DFT results

Crystal	Space group	System	Functional	Remark	Result	experiment
LiMg14Ga	Amm2, #38	-	DFT (PBEsol)	-	atomic volume 21.6 Å³ per atom	-
AgSbTeSe	R3m, #160	-	r2SCAN meta-GGA	doubtful	density of states within about 0.2 eV of the Fermi energy 0.080 states/eV per atom	-
ordered Sc2Se1.5Te1.5	P2/m, #10	-	DFT-LDA	doubtful: the gap is so narrow that the bands may be inverted	conduction-band effective mass 0.37 m_0	-
hcp lanthanum	-	-	r2SCAN meta-GGA	-	density of states within about 0.2 eV of the Fermi energy 1.455 states/eV per atom; average band velocity magnitude at EF 4.530 10⁵ m/s	-
FeNiO2	P4/mmm, #123	-	DFT (PBE)	-	maximum local spin moment 3.748 μB; energy relative to the ordered R-3m structure -83.43 meV atom⁻¹	-
antiperovskite Cr3GaN	Pm-3m	-1% biaxial strain in the (001) plane	PET-OMat-S (machine-learned potential)	-	atomic volume 11.1 Å³ per atom	-
AgAl2S4	I4/mmm, #139	lattice parameters set to AgIn2S4 values	DFT (PBE)	-	mean nearest-neighbor separation 2.281 angstrom; d_avg (Al site to first-shell neighbours) 2.133 angstrom	-
indium disilicate (In2Si2O7)	C2/m, #12	ε_biax = +1% in the (001) plane	DFT (PBE)	-	strain energy per atom 1.426 meV atom⁻¹; average in-plane normal stress (+ tensile, − compressive) 1.815 GPa	-
NbW2MoSe8	Pmm2, #25	ε_biax = +1.5% in the (010) plane	PBE+D3(BJ)	-	strain energy per atom 5.841 meV atom⁻¹; average in-plane normal stress (+ tensile, − compressive) 3.122 GPa	-
ordered Sn0.4Si0.6C	R3m, #160	-	optB88-vdW	-	enthalpy of formation 0.71 eV atom⁻¹	-
YSc6AlN8	C2/m, #12	+1.6% uniaxial deformation along [001]	DFT (PBE)	-	strain energy per atom 2.582 meV atom⁻¹; uniaxial stress (tension positive) 4.464 GPa	-
vanadium trialuminide (VAl3)	I4/mmm, #139	lattice parameters set to NbAl3 values	rSCAN	-	density of states within about 0.2 eV of the Fermi energy 0.176 states/eV per atom; average band velocity magnitude at EF 2.165 10⁵ m/s	-
ordered Cs0.75Rb0.25F	Cmmm, #65	-0.75% uniaxial deformation along [100]	PET-MAD-S 1.6 (machine-learned potential)	-	atomic volume 25.9 Å³ per atom	-
carbon (C)	-	nanosheet	optB86b-vdW	-	calculated band-gap energy 0.00 eV	-
WMo2	I4/mmm, #139	-	DFT (PBEsol)	-	a-axis lattice constant 3.138 angstrom; c 9.423 angstrom; ρ_calc 13.45 g/cm^3; mean nearest-neighbor separation 2.718 angstrom	-
InAlO3	R32, #155	-	PET-MAD-S 1.6 (machine-learned potential)	-	atomic volume 10.5 Å³ per atom	-
MoReTe4	P-6m2, #187	-	r2SCAN+rVV10	-	density of states within about 0.2 eV of the Fermi energy 0.318 states/eV per atom; spin polarisation of the electronic states near the Fermi level 78.44 %; maximum local spin moment 1.009 μB	-
BaYCuCoO5	P4mm, #99	uniaxial ε_[100] = +3%, ε⊥ = 0	CHGNet 0.3.0 (machine-learned potential)	-	strain energy per atom 5.942 meV atom⁻¹; uniaxial stress (tension positive) 4.540 GPa	-
sodium nitrite (NaNO2)	Imm2, #44	-	DFT-LDA	without LO-TO splitting	highest phonon wavenumber at q = 0 (without LO–TO splitting) 1365 cm-1	highest zone-centre phonon 1327 cm⁻¹ (powder, Raman)
ordered Sn0.25Ge0.25Si0.5O2	Cmm2, #35	ε_biax = +1.6% in the (100) plane	HSE06@PBE	-	calculated band-gap energy 3.99 eV	-
K5AgS3	P-62m, #189	lattice parameters set to K5AgSe3 values	DFT-LDA	-	conduction-band effective mass 0.26 m_0	-
ordered Zr0.5Hf0.5Cu	Pmma, #51	-	PET-OMat-S (machine-learned potential)	-	bulk modulus K 120 GPa	-
ordered PbS0.5Se0.25Te0.25	I-4m2, #119	-	MACE-MPA-0 (machine-learned potential)	-	atomic volume 30.2 Å³ per atom	-
AuInSe2	I4/mcm, #140	lattice parameters set to TlInSe2 values	DFT (PBEsol)	doubtful	density of states within about 0.2 eV of the Fermi energy 0.228 states/eV per atom	-